Simulation summary

Q: What does LDA give for CoPt3 in Pm-3m (+3% biaxial strain in the (001) plane, other dimensions held)?
A: The magnetization M is 0.76 μB per atom.
As measured, unstrained Co0.25Pt0.75 (Pm-3m) has a saturation moment per atom of 0.7 μB.